Calculations on perovskite SrVO3 (biaxial ε∥ = +0.5%, (111) plane) with PW91 yield a density of states within about 0.2 eV of the Fermi level of 0.321 states/eV per atom and a largest spin moment on one atom of 0.000 μB. Calculations on SbAl (I4_1/amd, tetragonal) (same cell size and shape as TiAl) with r²SCAN yield a density of states within about 0.2 eV of the Fermi level of 0.393 states/eV per atom and a mean Fermi velocity of 13.00 10⁵ m/s. With WC, we obtain for a sheet of Re2SSe3 a density of states within about 0.2 eV of the Fermi level of 0.247 states/eV per atom. With r2SCAN+D3(BJ)-ATM, we obtain for In2S2Se (P-3m1, trigonal) a density of states within about 0.2 eV of the Fermi level of 0.148 states/eV per atom. Calculations on SiC (I-4m2, tetragonal) (biaxial ε∥ = +1%, (001) plane) with PBEsol yield a density of states within about 0.2 eV of the Fermi level of 0.233 states/eV per atom and a mean in-plane stress, positive in tension of 2.422 GPa. With TPSS, we obtain for zirconium niobium carbide (Zr3Nb3C4) (P3m1, trigonal) (at 5 GPa) a density of states within about 0.2 eV of the Fermi level of 0.499 states/eV per atom. With PBE, we obtain for manganese indium aluminum carbide (Mn4InAlC2) (P-6m2, hexagonal) (same cell size and shape as Ti4InAlC2) a density of states within about 0.2 eV of the Fermi level of 0.477 states/eV per atom, a spin polarisation near the Fermi level of -30.33 % and a largest spin moment on one atom of 2.594 μB. Calculations on delta2-MoN with LAK yield a density of states within about 0.2 eV of the Fermi level of 0.434 states/eV per atom and a mean Fermi velocity of 7.388 10⁵ m/s. With r2SCAN+rVV10, we obtain for titanium chromium nitride (TiCrN2) (R-3m, rhombohedral) (remark: doubtful) a density of states within about 0.2 eV of the Fermi level of 0.255 states/eV per atom, a mean Fermi velocity of 4.867 10⁵ m/s, a spin polarisation near the Fermi level of -74.43 % and a largest spin moment on one atom of 2.570 μB. With r²SCAN, we obtain for CrNi3Tl2Se4 (P-4m2) (remark: doubtful) a density of states within about 0.2 eV of the Fermi level of 0.898 states/eV per atom, a spin polarisation near the Fermi level of 18.40 % and a largest spin moment on one atom of 3.344 μB. With r²SCAN, we obtain for hafnium nickel silicide (HfNi2Si2) (I4/mmm, tetragonal) (biaxial ε∥ = +1.6%, (001) plane) a density of states within about 0.2 eV of the Fermi level of 0.456 states/eV per atom, an energy relative to the unstrained cell of 4.851 meV/atom and a mean in-plane stress, positive in tension of 3.616 GPa. With PBE, we obtain for strontium zirconium palladium silicide (SrZrPd4Si4) (P4mm, tetragonal) a density of states within about 0.2 eV of the Fermi level of 0.530 states/eV per atom. With PBEsol, we obtain for iron cobalt cadmium silicide (Fe2Co4CdSi) (R-3m, rhombohedral) (same cell size and shape as Fe2Co4ZnSi) (remark: doubtful) a density of states within about 0.2 eV of the Fermi level of 0.417 states/eV per atom and a spin polarisation near the Fermi level of 4.21 %. With LDA, we obtain for tin gallium germanide (SnGaGe2) (Pmm2, orthorhombic) (remark: doubtful: the k-mesh, or the interpolation on it, may be too coarse) a density of states within about 0.2 eV of the Fermi level of 0.384 states/eV per atom. With SCAN, we obtain for the Hf-Au compound Hf2Au (I4/mmm, tetragonal) a density of states within about 0.2 eV of the Fermi level of 0.332 states/eV per atom and a mean Fermi velocity of 5.305 10⁵ m/s. Calculations on Mn2STe (P3m1, trigonal) with PBEsol (remark: not the ground state) yield a density of states within about 0.2 eV of the Fermi level of 0.704 states/eV per atom, a mean Fermi velocity of 1.625 10⁵ m/s, a spin polarisation near the Fermi level of -58.37 % and a largest spin moment on one atom of 4.176 μB. With rev-vdW-DF2, we obtain for Ge2SbGaTe5 (P3m1, trigonal) (at 1 GPa) a density of states within about 0.2 eV of the Fermi level of 0.294 states/eV per atom. With PBEsol, we obtain for the Ag-Cu-Al compound Ag3Cu4Al3 (P3m1, trigonal) (biaxial ε∥ = +1.5%, (0001) plane) a density of states within about 0.2 eV of the Fermi level of 0.236 states/eV per atom and a mean in-plane stress, positive in tension of 2.503 GPa. Calculations on B2 PtZr with LAK yield a density of states within about 0.2 eV of the Fermi level of 0.913 states/eV per atom and a mean Fermi velocity of 5.860 10⁵ m/s. Calculations on TaW2CN2 (P3m1, trigonal) with PBEsol yield a density of states within about 0.2 eV of the Fermi level of 0.310 states/eV per atom, a Drude plasma energy (mean over directions) of 4.385 eV, a Drude plasma energy (in the basal plane) of 4.653 eV, a Drude plasma energy (along c) of 3.790 eV, a resistivity times mean free path, ρλ (mean over directions) of 12.95 10⁻¹⁶ Ω m² and a resistivity times mean free path, ρλ (in the basal plane) of 11.79 10⁻¹⁶ Ω m². Calculations on the Hf-Ag-In compound Hf2AgIn (P4mm, tetragonal) with r2SCAN+SOC yield a density of states within about 0.2 eV of the Fermi level of 0.560 states/eV per atom and a mean Fermi velocity of 4.059 10⁵ m/s. With LDA, we obtain for Ti3Se4Te2 (P-3m1, trigonal) (same cell size and shape as Ti3S4Te2) a density of states within about 0.2 eV of the Fermi level of 0.458 states/eV per atom. Calculations on the Co-Cu-In compound CoCu2In (P4/mmm, tetragonal) with PBEsol (remark: doubtful) yield a density of states within about 0.2 eV of the Fermi level of 0.486 states/eV per atom. Calculations on rhenium oxide (ReO3) (P6_322, hexagonal) ((0001) biaxial strain, ε∥ = +3%, ε⊥ = 0) with RPBE yield a density of states within about 0.2 eV of the Fermi level of 0.249 states/eV per atom, an energy relative to the unstrained cell of 22.35 meV/atom and a mean in-plane stress, positive in tension of 10.02 GPa. Calculations on palladium nickel germanide (PdNiGe) (P4/nmm, tetragonal) (biaxial ε∥ = +1.5%, (001) plane) with PBE yield a density of states within about 0.2 eV of the Fermi level of 0.187 states/eV per atom, an energy relative to the unstrained cell of 4.423 meV/atom and a mean in-plane stress, positive in tension of 3.300 GPa. Calculations on W3Nb3PtAg (Pmmm) with PBEsol yield a density of states within about 0.2 eV of the Fermi level of 0.968 states/eV per atom, a shear modulus (Hill average) of 60.49 GPa, a Young's modulus (Hill average) of 167.5 GPa, a Poisson's ratio (Hill average) of 0.385, a longitudinal speed of sound in a polycrystal of 4.735 km/s and a transverse speed of sound in a polycrystal of 2.050 km/s. Calculations on lanthanum manganese germanide (LaMn2Ge2) (I4/mmm, tetragonal) (biaxial ε∥ = -1.5%, (001) plane) with PBEsol yield a density of states within about 0.2 eV of the Fermi level of 0.663 states/eV per atom, a spin polarisation near the Fermi level of -32.14 % and a largest spin moment on one atom of 2.185 μB. As measured, unstrained LaMn2Ge2 (I4/mmm) has an ordered moment of 3 μB (for Mn, 2 K, neutron diffraction). Calculations on niobium carbide (NbC) (P-6m2, hexagonal) (same cell size and shape as NbN) with PBE yield a density of states within about 0.2 eV of the Fermi level of 0.702 states/eV per atom. Calculations on the Ag-In-Bi compound Ag3In3Bi2 (Pm, monoclinic) (at 1.5 GPa) with r²SCAN yield a density of states within about 0.2 eV of the Fermi level of 0.377 states/eV per atom. With PBEsol, we obtain for VW2CN2 (P3m1, trigonal) a density of states within about 0.2 eV of the Fermi level of 0.340 states/eV per atom, a Drude plasma energy (mean over directions) of 4.277 eV, a Drude plasma energy (in the basal plane) of 4.437 eV, a Drude plasma energy (along c) of 3.938 eV, a resistivity times mean free path, ρλ (mean over directions) of 11.93 10⁻¹⁶ Ω m² and a resistivity times mean free path, ρλ (in the basal plane) of 11.57 10⁻¹⁶ Ω m². With RPBE, we obtain for TiPbCSn (P3m1, trigonal) (at 4 GPa) a density of states within about 0.2 eV of the Fermi level of 0.687 states/eV per atom, a spin polarisation near the Fermi level of -10.59 % and a largest spin moment on one atom of 0.606 μB. Calculations on hafnium platinum silicide (Hf3PtSi4) (Pm, monoclinic) (same cell size and shape as Ti3PtSi4) with PBEsol yield a density of states within about 0.2 eV of the Fermi level of 0.397 states/eV per atom.